First-principles data

| Formula | Space group | System | Functional | Remark | Result | measured |
|---|---|---|---|---|---|---|
| FeLa2O6Sn (11-20) surface | R-3 | 8.7 Å film | r2SCAN | not the ground state | largest local spin magnetic moment μ_spin 3.878 Bohr magnetons | - |
| As3Ga5PSb (11-20) surface | R3m | 6.1 Å film | GAM | - | calculated band gap 0.48 eV | - |
| AsLa2Sb | - | slab cut parallel to the (110) plane, about 9 Å thick ({100} on the underlying cubic axes), with Sc for the outermost La | PBEsol | - | workfunction 4.55 eV | - |
| In3Ir2 (0001) surface | P-3m1 | 22.0 Å film | HISS | - | calculated band gap 0.00 eV | - |
| Ag2Si2Y | I4/mmm | neutral silicon interstitial, 25-atom cell, from the pure elements | PET-OMat-S (machine-learned potential) | - | formation enthalpy 3.15 eV | - |
| Cl3Rb (100) surface | P-1 | 5.5 Å film | r2SCAN | - | valence band maximum below the vacuum level 7.20 eV | - |
| YTaGe | P4/nmm | - | SevenNet-0 (machine-learned potential) | - | lowest ω_opt(Γ) (< 0 if imaginary) 81.37 cm^-1 | - |
| Co5Hf4Zr | P4/mmm | - | MACE-MPA-0 (machine-learned potential) | - | lowest ω_opt(Γ) (< 0 if imaginary) 35.91 cm^-1 | - |
| PdZn3 | C2/m | neutral nitrogen interstitial, 32-atom cell, Pd-rich | WC | doubtful: it includes the strain energy of another functional's geometry | formation enthalpy 1.08 eV | - |
| Ge2SeTe | Pmc21 | atomically thin sheet, 2 layers | rev-vdW-DF2 | doubtful | EA 3.86 eV | - |
| MgCe | Pm-3m | - | PBEsol | - | V/N 26.8 Å³ per atom | volume = 29.61 Å³/atom (diffraction) |
| C2CoSc (100) surface | P4/nmm | 15.0 Å film | MACE-MPA-0 (machine-learned potential) | - | E_surf 2.03 J/m^2 | - |
| niobium(IV) oxide (NbO2) | Cmcm | - | SevenNet-0 (machine-learned potential) | - | V/N 14.1 Å³ per atom | NbO2 (I41/a): volume = 11.71 Å³/atom (diffraction) |
| dizirconium silicide (Zr2Si) | I4/mcm | lithium on the zirconium site, 1 in 16 | OFR2 | - | density of states within about 0.4 eV of the Fermi energy 0.685 states/eV per atom | - |
| alpha-silver gallate | R-3m | lithium on the silver site, 1 in 7 | HSE06 | doubtful: it includes the strain energy of another functional's geometry | energy of substitution -2.15 eV | - |
| BaHf2O6Pb | Amm2 | - | HSE06 | - | calculated widest band gap in the vicinity of the Fermi level 5.081 eV; calculated gap between the highest occupied and lowest unoccupied levels 5.081 eV | - |